Simulation summary

1. WReSe4 [P-6m2, #187], at 2 gigapascals: PBE+D3(BJ) lattice parameter a 3.234 angstrom, c-axis lattice parameter 12.51 angstrom, density 10.06 g/cm³, average distance from each atom to its closest neighbor 2.525 angstrom, shortest bond length from Re to its first coordination sphere 2.523 angstrom, first-shell Re bond distance (max.) 2.523 angstrom
2. β-quartz germania [P6_222, #180]: SevenNet-l3i5 (machine-learned potential) volume 16.8 Å3/atom [observed: GeO2 (P42/mnm): volume = 9.26 Å³/atom (diffraction)]
3. ordered Ta0.5Nb0.5P [Cc, #9]: HSEsol (remark: doubtful: it includes the strain energy of another functional's geometry) relative energy vs. Pc ordering -0.003 meV atom⁻¹
4. cubic SZO [Pm-3m, #221]: HSE06@PBE calculated electronic band gap 5.25 eV
5. Al3B5N6P2 [P3m1, #156]: r2SCAN+rVV10 electron effective mass 0.07 m₀
6. TaMoN2 [P-6], +1% uniaxial strain along [11-20]: PET-OMat-S (machine-learned potential) volume 11.2 Å3/atom
7. ordered Cs1.5K0.5AgSb [Pm, #6]: RPBE electron effective mass 0.33 m₀
8. Hf3SnO8 [P-4m2, #115], at 12 gigapascals: MACE-MPA-0 (machine-learned potential) volume 10.7 Å3/atom
9. Sn2GePb [Pm]: DFT (PBE) density 6.180 g/cm³, average distance from each atom to its closest neighbor 2.762 angstrom, lattice parameter a 8.011 angstrom, length of lattice vector b 4.587 angstrom, c-axis lattice parameter 11.35 angstrom, conventional-cell β 90.31 degrees
10. HfSnO4 [Cmmm, #65]: SCAN frequency of the lowest Γ-point optical mode (negative values denote imaginary frequencies) 115.5 cm⁻¹
11. Ba2YNbO6 [Fm-3m]: DFT-LDA frequency of the lowest Γ-point optical mode (negative values denote imaginary frequencies) -111.6 cm⁻¹
12. BaHf2O5 [C2/m], +2.25% uniaxial strain along [010], other dimensions held: MACE-MPA-0 (machine-learned potential) strain-induced change in total energy 6.241 meV atom⁻¹, uniaxial tensile stress (negative in compression) 5.682 GPa
13. ordered Ga0.5Al0.5N [P3m1, #156], biaxial ε∥ = +0.5%, (0001) plane: DFT (PBEsol) volume 11.0 Å3/atom
14. ordered HgS0.5Se0.5 [P-4m2, #115], +1% uniaxial deformation along [001]: r2SCAN meta-GGA frequency of the lowest Γ-point optical mode (negative values denote imaginary frequencies) 13.92 cm⁻¹
15. Ni3Ag3Sn2 [Amm2, #38]: DFT (PBEsol) E_f 0.02 eV per atom
16. Zn2NCl [P3m1, #156], biaxial ε∥ = +1%, (0001) plane: PBEsol0 calculated Eg^dir 1.675 eV [observed: unstrained Zn2NCl (Pna21): band gap = 3.21 eV]
17. Y2ReO5 [P4/n, #85]: MACE-MPA-0 (machine-learned potential) volume 13.1 Å3/atom
18. ordered Zn0.5Cd0.5S0.5Se0.5 [Pm, #6]: Stillinger-Weber (force field) volume 23.7 Å3/atom
19. RbLiSO [P3m1, #156]: DFT (PBEsol) volume 22.2 Å3/atom
20. covellite CuS [P63/mmc], +3.6% uniaxial strain along [0001]: DFT (PBE) density of states within about 0.4 eV of the Fermi energy 0.316 states/eV per atom, strain-induced change in total energy 9.307 meV atom⁻¹, uniaxial tensile stress (negative in compression) 4.761 GPa
21. Ba2SrTi3O9 [Pmm2], +2% uniaxial strain along [010], other dimensions held: DFT (PBE) (remark: without LO-TO splitting) highest phonon wavenumber at q = 0 (without LO–TO splitting) 662 cm⁻¹
22. CdZnS2 [P-4m2], -0.5% biaxial strain in the (110) plane: RPBE strain-induced change in total energy 0.239 meV atom⁻¹, direction-averaged in-plane stress σip (positive for tension) -0.301 GPa
23. RhAl3 [Pm-3m, #221]: DFT (PBEsol) density of states within about 0.2 eV of the Fermi energy 0.314 states/eV per atom, mean Fermi speed 6.169 10⁵ m/s, modulus of rigidity (Hill average) 50.16 GPa, Hill Young's modulus EH 135.0 GPa, elastic constant C11 213.3 GPa, elastic constant C12 111.9 GPa
24. ordered BaHf0.5Ti0.5O3 [Fm-3m, #225]: DFT (PBEsol) (remark: doubtful: the cells may differ in a second way, such as a distortion that only some of them made, so their differences needn't come from the stated change) density 7.405 g/cm³, average distance from each atom to its closest neighbor 2.167 angstrom
25. Hf2ZrSnO8 [P1, #1], +2.4% uniaxial deformation along [001]: HSE06@PBE calculated Eg^dir 5.397 eV
26. hcp Y [P63/mmc]: DFT (PBE) density of states within about 0.2 eV of the Fermi energy 1.986 states/eV per atom, mean Fermi speed 2.572 10⁵ m/s
27. In2GaAl3N6 [Cm], -2.25% biaxial strain in the (001) plane: PET-OMat-S (machine-learned potential) strain-induced change in total energy 12.54 meV atom⁻¹, direction-averaged in-plane stress σip (positive for tension) -7.309 GPa
28. rock-salt rubidium fluoride, biaxial ε∥ = -2%, (110) plane: PET-MAD-S 1.6 (machine-learned potential) volume 21.8 Å3/atom [observed: unstrained RbF (Fm-3m): volume = 22.43 Å³/atom (diffraction)]
29. PdCoB2 [Pmn2_1, #31]: PET-OMat-S (machine-learned potential) volume 9.2 Å3/atom
30. Bi3Te2O [P-3m1]: r2SCAN+D3(BJ)-ATM density of states within about 0.4 eV of the Fermi energy 0.332 states/eV per atom
31. ScInN2 [C2/m], +1.6% uniaxial strain along [001], other dimensions held: DFT (PBE) average distance from each atom to its closest neighbor 2.291 angstrom, shortest bond length from Sc to its first coordination sphere 2.252 angstrom, first-shell Sc bond distance (max.) 2.348 angstrom
32. HfSi3C2Ge2 [P3m1]: rev-vdW-DF2 E_f 0.09 eV per atom